Computed values

MACE-MPA-0 (machine-learned potential) predicts that monoclinic Hf1 O4 Ti1 (C2/m, monoclinic) (C2/m order with 75% unlike pairs) has a volume of 13.0 Å³ per atom.
PBEsol predicts that spinel Hf3N4 has a volume of 13.1 Å³ per atom. Measurements on Hf3N4 (I-43d) find a volume of 10.75 Å³/atom (diffraction).
PBE gives TaNbO4 (P21/c) (-1.5% biaxial strain in the (010) plane) a volume of 11.8 Å³ per atom.
GFN1-xTB (tight binding) predicts that monoclinic Ni3 Ru1 Si4 (Pm, monoclinic) (-0.5% biaxial strain in the (001) plane) (remark: doubtful: it relaxed to a cell whose proportions differ from the given one's by over 8%) has a volume of 14.1 Å³ per atom.
PBE predicts that orthorhombic As2 O5 Si1 (Cmc21, orthorhombic) has a volume of 14.1 Å³ per atom.
GFN1-xTB (tight binding) gives Si3Ge5 (Pmm2) (-0.75% biaxial strain in the (100) plane) a volume of 23.2 Å³ per atom.
PET-OMat-S (machine-learned potential) predicts that cubic Sc1 Ta1 Ti4 (F-43m, cubic) has a volume of 18.7 Å³ per atom.
MACE-MPA-0+D3(BJ) (machine-learned potential) gives orthorhombic Mo3 S8 W1 (Pmm2, orthorhombic) (-1% biaxial strain in the (010) plane) a volume of 17.6 Å³ per atom.
PBE+D3(BJ) predicts that CuC2N2S2 (P-1) (-1% biaxial strain in the (010) plane) has a volume of 16.5 Å³ per atom. As measured, unstrained CuC2N2S2 (P-1) has a volume of 17.25 Å³/atom (300 K, diffraction).
PBEsol predicts that rhombohedral B2 Ba1 O6 Zr1 (R-3, rhombohedral) (-2% biaxial strain in the (0001) plane) has a volume of 12.9 Å³ per atom. Measurements on unstrained B2 Ba1 O6 Zr1 (R3c) find a volume of 13.07 Å³/atom (diffraction).
PET-OMAD-S (machine-learned potential) predicts that hexagonal Ag1 Bi1 Sr1 (P63/mmc, hexagonal) has a volume of 29.0 Å³ per atom. As measured, it has a volume of 29.10 Å³/atom (diffraction).
r²SCAN predicts that CsCl-type TiAu has a volume of 17.3 Å³ per atom. Experimentally, it has a volume of 17.23 Å³/atom (diffraction).
SevenNet-l3i5+D3(BJ) (machine-learned potential) predicts that alpha-cristobalite GeO2 (P41212, tetragonal) has a volume of 14.6 Å³ per atom. When GeO2 (P42/mnm) is measured, the volume is 9.22 Å³/atom (diffraction).
PBEsol predicts that tetragonal C1 N1 Nb1 Zr1 (P4/mmm, tetragonal) has a volume of 11.4 Å³ per atom.
PBE gives Cu4HfS4 (I-42m) a volume of 18.7 Å³ per atom.
PBE gives monoclinic Co4 K1 Na1 Se4 (C2/m, monoclinic) (-0.75% biaxial strain in the (001) plane) a volume of 19.0 Å³ per atom.
r²SCAN gives trigonal Ge1 Si2 (P-3m1, trigonal) (-3.6% biaxial strain in the (0001) plane) a volume of 19.8 Å³ per atom.
PBEsol gives orthorhombic Ti1 W1 (Cmmm, orthorhombic) (+3% uniaxial strain along [010]) a volume of 15.8 Å³ per atom.
PBE+D3(BJ) predicts that monoclinic Pt1 Se4 V1 (C2/m, monoclinic) has a volume of 20.0 Å³ per atom.
r²SCAN gives KIn2CP (P4mm) (-0.75% biaxial strain in the (110) plane) a volume of 25.3 Å³ per atom.
SevenNet-0 (machine-learned potential) predicts that tetragonal Ag1 In1 (P4/mmm, tetragonal) (remark: doubtful: it relaxed to a cell whose proportions differ from the given one's by over 8%) has a volume of 21.0 Å³ per atom.
PBE gives orthorhombic O6 Sr2 Ti1 Zr1 (Amm2, orthorhombic) a volume of 13.4 Å³ per atom.
PBE+D3 gives trigonal Te a volume of 33.1 Å³ per atom. Measurements on it find a volume of 33.99 Å³/atom (diffraction).
PBE gives Rb2CrF6 (Fm-3m) (+2% biaxial strain in the (001) plane) a volume of 18.2 Å³ per atom. As measured, unstrained Rb2CrF6 (Fm-3m) has a volume of 17.20 Å³/atom (diffraction).